Ca/Si co-substituted wurtzite GaN with cation-site fractions of 12.5% Ca and 12.5% Si, no applied stress, one SQS realization with cell contents Ga36Ca6Si6N48 | DFT-PBEsol (remark: not checked against measurements) | lattice constant a: 3.225 Å | lattice constant c: 5.211 Å
AlN with dual cation substitution by Zn (8.33%) and Si (8.33%) in the layered-hexagonal (h-BN-type) phase, layers held planar, lattice-matched in plane to wurtzite (0001), biaxially strained by +2%, one SQS supercell (Al40Zn4Si4N48) | DFT-PBEsol (remark: not checked against measurements) | lattice constant a: 3.171 Å | lattice constant c: 4.355 Å
h-BN-like ZnO with 66.7% Mg substitution on the cation sublattice, layers constrained to be planar, lattice-matched in plane to wurtzite (0001), biaxially strained by +1%, one SQS supercell (Mg32Zn16O48) | DFT-PBEsol (remark: not checked against measurements) | lattice constant a: 3.300 Å | lattice constant c: 4.480 Å
GeHfNi (No. 62), b is the shortest and c the longest lattice vector | DFT-r2SCAN | lattice constant a: 6.490 Å | lattice constant b: 3.849 Å | lattice constant c: 7.269 Å; vs observed: a = 6.5, b = 3.81, c = 7.29 Å (quoted from experiment, on the paper's own axes)
Mg/Ge co-substituted wurtzite AlN with cation-site fractions of 4.17% Mg and 4.17% Ge, no applied stress, one SQS realization with cell contents Al44Mg2Ge2N48 | DFT-PBEsol (remark: not checked against measurements) | lattice constant a: 3.123 Å | lattice constant c: 5.001 Å
polar orthorhombic (Pca21) HfO2 with Ti on 6.25% of the cation sites, (001) film at -3% biaxial strain, one quasi-random Hf30Ti2O64 cell | DFT-PBEsol (remark: not checked against measurements) | lattice constant a: 5.062 Å | lattice constant b: 4.849 Å | lattice constant c: 5.132 Å
Gd-doped wurtzite GaN with Gd on 33.3% of cation sites, (0001) film, εxx = εyy = +1%, single SQS cell (Ga32Gd16N48) | r²SCAN+rVV10 (remark: not checked against measurements) | lattice constant a: 3.438 Å | lattice constant c: 5.299 Å
wurtzite GaN doped with 16.7% Sc on the cation sites, with the dopants aligned in continuous columns along the c axis, Ga40Sc8N48 supercell, zero stress | DFT-HSE06 | lattice constant a: 3.244 Å | lattice constant c: 5.192 Å
halite-type Al0.75Sc0.25N with lutetium replacing 2.08% of the host cations, no applied stress, one SQS realization with cell contents Al35Sc12LuN48 | DFT (LDA) (remark: not checked against measurements) | lattice constant a: 4.154 Å
Er-doped polar orthorhombic HfO2 (Pca2₁) with Er on 6.25% of cation sites and charge-compensating vacancies on 1.56% of O sites, no applied stress, one SQS realization with cell contents Hf30Er2O63 | DFT-r2SCAN (remark: not checked against measurements) | lattice constant a: 5.260 Å | lattice constant b: 5.044 Å | lattice constant c: 5.087 Å
rutile TiO2 with 1 Hf for Ti in 8 formula units, (110) film clamped to the lattice of IrO2, space group Imm2, the ideal rutile cell's axes a ≤ b | r²SCAN+rVV10 (remark: not checked against measurements; functionals give different space groups; for one orientation of the dopants) | lattice constant a: 4.507 Å | lattice constant b: 4.507 Å | lattice constant c: 3.161 Å | volume per formula unit: 32.10 Å³ | largest deviation of a cell angle from 90°: 0.3 degrees
Zn+Si co-substituted rocksalt GaN (cation-site fractions: 12.5% Zn, 12.5% Si), no applied stress, one SQS realization with cell contents Ga36Zn6Si6N48 | r²SCAN+rVV10 (remark: not checked against measurements) | lattice constant a: 4.192 Å
Ca+Hf co-substituted rocksalt GaN (cation-site fractions: 16.7% Ca, 16.7% Hf), no applied stress, one SQS realization with cell contents Ga32Ca8Hf8N48 | DFT-PBEsol (remark: not checked against measurements) | lattice constant a: 4.511 Å
180° DW on (21-30) in wurtzite-type Al0.796Sc0.204N, IDB* domain wall, kink-to-kink distance 2½ cells, step carried by the kinks already present, one random site decoration over 216 sites | r²SCAN+rVV10 | lattice constant a (of a single domain): 3.195 Å | lattice constant c (of a single domain): 5.014 Å
layered hexagonal (held flat) Al0.67Sc0.33N with Y on 8.33% of the cation sites, clamped to the wurtzite phase's (0001) plane at -1% biaxial strain, one quasi-random Al28Sc16Y4N48 cell | r²SCAN+rVV10 (remark: not checked against measurements) | lattice constant a: 3.293 Å | lattice constant c: 4.621 Å
Pca2₁ ZrO2, -1% biaxial strain in the (111) plane of the film | r²SCAN+rVV10 (remark: not checked against measurements) | lattice constant a: 5.247 Å | lattice constant b: 5.043 Å | lattice constant c: 5.066 Å
halite-type AlN with gallium replacing 33.3% of the host cations, no applied stress, one SQS realization with cell contents Al32Ga16N48 | DFT (LDA) | lattice constant a: 4.073 Å
8-formula-unit anatase TiO2 cell containing 1 substitutional Nd_Ti and 1 interstitial H_i, most stable configuration found, fully relaxed cell, P1 symmetry, ideal anatase axes with a ≤ b | DFT (LDA) (remark: not checked against measurements) | lattice constant a: 3.705 Å | lattice constant b: 3.707 Å | lattice constant c: 10.317 Å | volume per formula unit: 35.41 Å³ | largest deviation of a cell angle from 90°: 2.0 degrees
Zn-doped polar orthorhombic ZrO2 (Pca2₁) with Zn on 9.38% of cation sites and charge-compensating vacancies on 4.69% of O sites, no applied stress, one SQS realization with cell contents Zr29Zn3O61 | DFT (LDA) (remark: not checked against measurements) | lattice constant a: 5.186 Å | lattice constant b: 5.003 Å | lattice constant c: 5.058 Å
h-BN-like GaN with 25% Gd substitution on the cation sublattice, layers constrained to be planar, no applied stress, one SQS realization with cell contents Ga36Gd12N48 | DFT (LDA) (remark: not checked against measurements) | lattice constant a: 3.461 Å | lattice constant c: 4.761 Å
polar o-Hf0.5Zr0.5O2 co-doped with cation-site Ta (6.25%) and anion-site N (3.12%), no applied stress, one SQS realization with cell contents Hf15Zr15Ta2O62N2 | DFT-HSE06 (remark: not checked against measurements) | lattice constant a: 5.252 Å | lattice constant b: 5.036 Å | lattice constant c: 5.068 Å
NiAs-type niobium monosulfide | DFT-r2SCAN (remark: the lattice has imaginary phonons at 295 K in one or more functionals) | lattice constant a: 3.298 Å | lattice constant c: 6.629 Å; vs observed: a = 3.32, c = 6.46 Å (NiAs type, 298 K)
anatase-phase TiO2 in which 2 In and 2 Sb replace Ti atoms in a cell of 8 formula units, most stable configuration found, fully relaxed cell, P2221 symmetry, ideal anatase axes with a ≤ b | DFT (LDA) (remark: not checked against measurements) | lattice constant a: 3.839 Å | lattice constant b: 3.839 Å | lattice constant c: 10.049 Å | volume per formula unit: 37.02 Å³ | largest deviation of a cell angle from 90°: 0.1 degrees
polar orthorhombic (space group No. 29) HfO2 with Sn on 3.12% of cation sites and uncompensated V_O on 1.56% of the O sublattice, no applied stress, one SQS realization with cell contents Hf31SnO63 | DFT (LDA) (remark: not checked against measurements) | lattice constant a: 5.191 Å | lattice constant b: 4.969 Å | lattice constant c: 5.008 Å
Ca/Zr co-substituted wurtzite AlN with cation-site fractions of 16.7% Ca and 16.7% Zr, (0001) film, εxx = εyy = +2%, single SQS cell (Al32Ca8Zr8N48) | DFT (LDA) (remark: not checked against measurements) | lattice constant a: 3.351 Å | lattice constant c: 4.958 Å
Y-substituted perovskite CaTiO3 (1 Y_Ti + 1 H_i per 8 f.u.), lowest-energy configuration found, zero stress, space group P1, pseudocubic axes with a ≤ b ≤ c | DFT (LDA) (remark: not checked against measurements) | lattice constant a: 3.797 Å | lattice constant b: 3.831 Å | lattice constant c: 3.840 Å | volume per formula unit: 55.83 Å³ | mean bond angle at the anions that join octahedra: 149.6 degrees | largest deviation of a cell angle from 90°: 1.9 degrees
NbReSi (P-62m) | DFT-r2SCAN | lattice constant a: 6.828 Å | lattice constant c: 3.309 Å; vs observed: a = 6.719, c = 3.485 Å (hexagonal ZrNiAl-type, 300 K, powder XRD)
h-BN-like AlN with 33.3% Lu substitution on the cation sublattice, layers constrained to be planar, no applied stress, one SQS realization with cell contents Al32Lu16N48 | DFT-PBEsol (remark: not checked against measurements) | lattice constant a: 3.489 Å | lattice constant c: 4.428 Å
wurtzite AlN with 16.7% In on the cation sublattice, the In atoms filling neighboring basal planes in turn, Al40In8N48 supercell, zero stress | DFT-PBEsol (remark: not checked against measurements) | lattice constant a: 3.177 Å | lattice constant c: 5.138 Å
wurtzite AlN with Sb on 25% of the cation sites, stress-free, one quasi-random Al36Sb12N48 cell | r²SCAN+rVV10 (remark: not checked against measurements) | lattice constant a: 3.250 Å | lattice constant c: 5.170 Å
zincblende silicon carbide | DFT-PBEsol | lattice constant a: 4.358 Å; vs observed: a = 4.36 Å (3C, 300 K)
CrGa4 (No. 229) | DFT-r2SCAN | lattice constant a: 5.600 Å; vs observed: a = 5.64 Å (PtHg4 type)